DFT results

Compound; Space group; Case; Method; Remark; Result; lab value
orthorhombic ScFe₃Pt₃P₄ (scandium iron platinum phosphide); #38; without spin polarization; DFT (PBE); -; "a 3.598 Å; unit-cell parameter b 7.020 Å; cell parameter along the c axis 11.71 Å; density 10.35 g/cm3; mean NN distance 2.306 Å"; -
rhombohedral ordered Ge₂.₅Si₀.₅N₄; #166; -; DFT (PBE); -; calculated energy gap 2.13 eV; -
rhombohedral Ga₂NP; #160; under 9 GPa; DFT (PBE); -; "a 3.463 Å; cell parameter along the c axis 17.30 Å; density 5.113 g/cm3; mean NN distance 2.045 Å; shortest center-to-vertex distance in the P coordination polyhedron 2.228 Å; longest center-to-vertex distance in the P coordination polyhedron 2.308 Å"; -
SnHfS4; P-3m1; on the lattice of SnPtS4; PET-OMAD-S+D3(BJ) (machine-learned potential); doubtful: it relaxed to a cell whose proportions differ from the given one's by over 8%; lowest ω_opt(Γ) (< 0 if imaginary) 66.53 cm^-1; -
Cu3Sn; P-6m2; -; DFT-LDA; -; ΔE_f 0.33 eV/atom; Cu3Sn (ε): formation enthalpy = -30 kJ/mol
HgCdS2; P63mc; -; DFT (PBE); -; calculated E_g^dir 0.232 eV; -
orthorhombic ordered Sn₀.₇₅Ge₀.₂₅O₂; #71; +0.5% (100) biaxial strain; TPSS; -; conduction-band effective mass 0.19 m_0; -
BiSbSe2Te; -; sheet; LAK; -; calculated energy gap 1.16 eV; -
rhombohedral AlScYLaO₆; #146; +1.6% (101̄0) biaxial strain; r2SCAN meta-GGA; -; cell volume per atom 12.0 Å^3/atom; -
rhombohedral RbKSn₂O₃ (rubidium potassium tin oxide); #166; -1% (0001) biaxial strain; SevenNet-0+D3(BJ) (machine-learned potential); -; "strain energy 1.320 meV atom⁻¹; average in-plane stress (σ_xx + σ_yy)/2 (tensile > 0) -1.007 GPa"; -
Ni3SO6; R3; +1.5% biaxial strain in the (0001) plane, other dimensions held; HSE06 hybrid DFT; not the ground state; maximum local spin moment 1.713 μ_B; -
L10 iron platinum; -; +0.5% (001) biaxial strain; DFT (PBEsol); -; "a 2.699 Å; cell parameter along the c axis 3.698 Å; density 15.47 g/cm3; mean NN distance 2.657 Å; shortest center-to-vertex distance in the Pt coordination polyhedron 2.657 Å; longest center-to-vertex distance in the Pt coordination polyhedron 2.699 Å"; "unstrained FePt (ordered FePt, P4/mmm): a = 2.719, c = 3.722 Å (small tetragonal cell); unstrained FePt (tetraferroplatinum, tetragonal, P4/mmm): density = 15.16 g/cm³"
PtZn; P63/mmc; -; DFT (PBE); without LO-TO splitting; ω_max(Γ) 194 cm^-1; -
Ni4HfZrSi4; Cmmm; -1% uniaxial strain along [010]; DFT (PBEsol); -; "longest center-to-vertex distance in the Zr coordination polyhedron 3.027 Å; strain averaged over the two transverse directions 0.403 %"; -
monoclinic Cu-Al compound CuAl₃; #12; -; DFT (PBEsol); -; "N(E) within ~0.2 eV of E_F 0.349 states/eV per atom; mean carrier speed at the Fermi energy 11.05 10⁵ m/s; isotropic shear modulus μ (Hill approximation) 40.05 GPa; Young's modulus E in the Hill approximation 105.9 GPa; Poisson's ratio from the Hill-averaged bulk and shear moduli 0.323; polycrystalline longitudinal elastic wave velocity v_l 6.138 km s⁻¹"; -
monoclinic Cs₅RbBr₆ (cesium rubidium bromide); #10; -2.4% [100] uniaxial strain; DFT (PBE); -; "a 9.519 Å; unit-cell parameter b 4.375 Å; cell parameter along the c axis 12.48 Å; density 4.141 g/cm3; mean NN distance 3.702 Å; shortest center-to-vertex distance in the Br coordination polyhedron 3.654 Å"; -
monoclinic ordered Hf₀.₂₅Zr₀.₇₅S₀.₅Se₁.₅; #6; uniaxial strain ∥ [010]: +3%, transverse dimensions constant; PBE+D3(BJ); -; "strain energy 7.555 meV atom⁻¹; uniaxial normal stress (compression negative) 3.354 GPa"; -
rhombohedral Mg₃ScGaO₆ (magnesium scandium gallium oxide); #160; -; mBJ; -; harmonic mean of the directional hole effective masses 1.686 m_0; -
tetragonal Gd-Co-Pb compound Gd₂Co₂Pb; #127; -; PBE+U; -; ΔE_f -0.20 eV/atom; -
rhombohedral barium titanate; -; -; DFT (PBEsol); -; ΔE_f -3.19 eV/atom; BaTiO3 (α): formation enthalpy = -1651.8 kJ/mol (298 K)
tetragonal perovskite lead titanate; -; +3% biaxial strain in (001), no Poisson relaxation; SCAN; -; calculated E_g^dir 2.430 eV; -
Rb3CoF6; I4/mmm; -; PET-OMat-S (machine-learned potential); -; cell volume per atom 19.4 Å^3/atom; -
monoclinic PdNi₃GeSi₃; #6; with the lattice vectors of Pt₃PdGeSi₃; r2SCAN meta-GGA; -; N(E) within ~0.2 eV of E_F 0.299 states/eV per atom; -
orthorhombic lead zirconate; #38; under 1.5 GPa; DFT (PBEsol); -; "a 4.101 Å; unit-cell parameter b 5.846 Å; cell parameter along the c axis 5.967 Å; density 8.042 g/cm3; mean NN distance 2.090 Å; shortest center-to-vertex distance in the Zr coordination polyhedron 2.009 Å"; "PbZrO3 (Pbam) at ambient pressure: density = 8.3 g/cm³; PbZrO3 (Amm2): a = 4.134, b = 5.89, c = 5.897 Å (diffraction, on the paper's own axes)"